Sc₂GaN₃ [P3̄m1, No. 164], +1.2% (0001) biaxial strain; PBEsol; average volume per atom: 11 Å3/atom
AuAgI₂ [R3m, No. 160]; PBEsol; average volume per atom: 33 Å3/atom
NiAs-type CrSb; PET-OMat-S (machine-learned potential); average volume per atom: 21 Å3/atom [measured: volume = 19.88 Å³/atom (diffraction)]
ZrNb₅CN₅ [P4mm, No. 99], under uniaxial strain of -1.6% in the [001] direction; MACE-MPA-0 (machine-learned potential); average volume per atom: 11 Å3/atom